Simulation summary

- orthorhombic La2Y2BiSb (Imma): PET-MAD-S 1.6 (machine-learned potential) enthalpy of formation -0.94 eV per atom
- tetragonal CaSnN2 (I-42d): r²SCANh calculated energy gap 2.38 eV [experimental value: CaSnN2 (R-3m): band gap = 2.3 eV (UV-vis diffuse reflectance)]
- AgCu5 (P-62m): WC N(E) within ~0.2 eV of E_F 0.318 states/eV per atom
- cubic Cs2AgYCl6 (Fm-3m), on the lattice of Cs2AgSbCl6: HSE06 calculated direct band gap 5.798 eV